According to rev-vdW-DF2, orthorhombic Cl2O (Imm2, #44) has a computed band gap of 0.36 eV.
According to HSE06, orthorhombic Si4Sn (Cmcm, #63) has a computed least direct gap of 0.94 eV.
According to r2SCAN, hexagonal Mo2Si (P6_222, #180) has a formation energy of -0.33 eV per atom.
At the LDA level, cubic CuYZn12 (Fm-3c, #226) shows a volume of 14.2 Å³ per atom.
According to r2SCAN, monoclinic Li2MgO4Ti (Pc, #7) has a computed band gap of 5.53 eV.
At the r2SCAN with independent particles and HSE06's gap level, orthorhombic As4CdZn (F222, #22) shows a spread of the onset of absorption between polarisations of 0.31 eV, an electronic permittivity by independent particles of 12.99, a limiting solar efficiency of a film 500 nm thick of 17.4 % and an absorption coefficient at 589 nm of 6.63 per μm.
According to HSE06, hexagonal CrS3Tm (P6_322, #182) (remark: 4f levels left out) has a computed band gap of 2.26 eV.
According to r2SCAN, rhombohedral C3GaInTi5 (R3m, #160) (spin-orbit: if heavy) has a phonon-limited resistivity at 300 K along the best direction in r2SCAN, with any correction for spin-orbit coupling of 11.81 μΩ cm, a ratio of the highest to the lowest resistivity by direction in r2SCAN, with any correction for spin-orbit coupling of 10.33, a phonon-limited resistivity at 77 K by Ziman's formula in r2SCAN, with any correction for spin-orbit coupling of 1.68 μΩ cm, a rise of the phonon-limited resistivity with temperature at 300 K in r2SCAN, with any correction for spin-orbit coupling of 0.430 % per K, a Drude lifetime of the electrons at 300 K in r2SCAN, with any correction for spin-orbit coupling of 25.3 fs and a plasma energy in r2SCAN, with any correction for spin-orbit coupling of 3.38 eV.
At the r2SCAN level, tetragonal Li3Na4Se (P4/nmm, #129) shows a bulk modulus of 11 GPa.
At the r2SCAN+rVV10 level, rhombohedral La6Mg2P3S4 (R-3m, #166) shows a magnetic moment of 0.00 μB per atom.
According to r2SCAN, tetragonal Si8TiW3 (P4/mmm, #123) has a volume of 13.5 Å³ per atom.
At the r2SCAN+rVV10 level, orthorhombic GeSe shows a volume of 23.4 Å³ per atom. Measurements on GeSe (Pnma) find a volume of 22.91 Å³/atom (diffraction).
According to r2SCANh, orthorhombic CsGaHf2O6 (Cmcm, #63) has a formation energy of -3.03 eV per atom.
At the r2SCAN level, the (001) surface of MnB (I41/amd) shows a surface energy of 2.30 J/m².
According to HSE06, orthorhombic BaGaLaO4 (P2_12_12_1, #19) (temperature: 300) has a lattice thermal conductivity along c at 300 K by the Boltzmann equation in HSE06 of 1.80 W/(m K).
According to G₀W₀@PBEsol, tetragonal CoFe2 (I4/mmm, #139) has a lifetime of electrons at 2 eV by G0W0 from PBEsol of 3.4 fs, an inelastic mean free path of electrons at 2 eV by G0W0 from PBEsol of 1.2 nm, an inelastic mean free path of electrons at 5 eV by G0W0 from PBEsol of 1.2 nm, a lifetime of holes at 2 eV by G0W0 from PBEsol of 5.2 fs, an inelastic mean free path of holes at 2 eV by G0W0 from PBEsol of 1.0 nm and a ratio of majority to minority electrons' paths at 2 eV by G0W0 from PBEsol of 22.0.
At the r2SCAN's bands fitted to HSE06's (with spin-orbit coupling) level, monoclinic AlGaRb2Sn4 (P2_1, #4) shows a band gap of the bands used, in HSE06 with spin-orbit coupling of 0.66 eV.
According to r2SCAN, tetragonal Ga2GeN4Zn (I-42m, #121) has a bulk modulus of 192 GPa.
At the r2SCAN level, trigonal P2S4SrY5 (P-3m1, #164) shows a volume of 22.6 Å³ per atom.
At the r2SCAN level, gamma-Ca2O4Si shows a volume of 13.7 Å³ per atom. When it is measured, the volume is 13.81 Å³/atom (diffraction).
According to HSE06, orthorhombic AsGeMgP (I2_12_12_1, #24) has a computed least direct gap of 1.96 eV.
According to r2SCAN+rVV10, MgRu2O8 (P1) (remark: the magnetic order is undecided) has a magnetic moment of 0.18 μB per atom.
At the r2SCAN+D4 level, tetragonal MoO5S (P4/n, #85) shows a density of 4.39 g/cm³ and an energy above competing phases of 41 meV/atom.
At the r2SCAN level, ZrTiNb2O6N2 (P-1) shows a bulk modulus of 180 GPa.
According to r2SCAN, the (101) surface of NiAlSi (P4/nmm) (no spin) has a surface energy of 1.57 J/m².
According to HSE06, monoclinic LaN2O4SrTaZr (P2_1, #4) has a computed least direct gap of 3.06 eV, a computed band gap with spin-orbit coupling of 3.02 eV, a density of 7.24 g/cm³ and an energy above competing phases of 35 meV/atom.
According to r2SCAN, hexagonal B4HfLu (P6/mmm, #191) has a magnetic moment of 0.00 μB per atom.
At the r2SCAN, for the best-conducting or the mean polarisation level, ZrNb3O8 (P-4m2) shows an energy of the lowest plasmon for the best-conducting or the mean polarisation of 2.37 eV.
According to r2SCAN, the (0001) surface of KNa11Al4F24 (R3) (remark: may be polar) has a surface energy of 0.60 J/m².
According to G0W0 with spin-orbit coupling, orthorhombic CdMg2S2Se (Cmc2_1, #36) has a computed band gap of 4.07 eV.
At the r2SCAN level, orthorhombic Al5GaY2 (Cmcm, #63) shows a volume of 19.2 Å³ per atom.
According to r2SCAN, tetragonal Ba2MoO4 (I4/mmm, #139) has a largest atomic moment of 0.91 μB, a magnetisation of 0.00 T, a size of the spin polarisation at Fermi level of 0.00 % and a lead of parallel spins over the best other order of -59 meV per magnetic atom.